Computed values

[DFT-r2SCAN] calcium nitride fluoride in I4_1/amd: crystallographic density D_x = 3.074 g cm⁻³, average nearest-neighbor distance = 2.380 angstrom, length of lattice vector a = 4.878 angstrom, unit-cell parameter c = 10.28 angstrom, ⟨d_NN⟩ (Ca site, 5-fold coordination) = 2.430 angstrom; vs experiment: a = 4.902, c = 10.516 Å (single crystal, single-crystal diffraction)
[DFT-r2SCAN] PbMg2HgTe4 in P2/m: ΔH_f = -0.59 eV per atom
[TPSS] Nb2MoAu in P4/mmm: mean atomic volume = 17.3 Å³/atom
[HISS] CuGa3As2Te2 in P-4m2 (remark: doubtful): effective mass of electrons = 0.09 m0
[DFT-r2SCAN] RbBaSrO6Cl in R3m: effective mass of electrons = 0.66 m0
[evGW0@r2SCAN] Au2BrI in P-42_1m, +1% uniaxial strain along [110], other dimensions held: calculated electronic band gap = 2.65 eV
[DFT-PBEsol] Na2CsNbO4 in I-42m: mean atomic volume = 17.7 Å³/atom
[DFT-r2SCAN] ZnGa2Se2 in R-3m: directional harmonic mean hole mass ⟨1/m_h*⟩⁻¹ = 0.852 m0, Voigt–Reuss–Hill shear modulus = 9.78 GPa, Hill-averaged Young's modulus = 24.85 GPa, ν_H = 0.271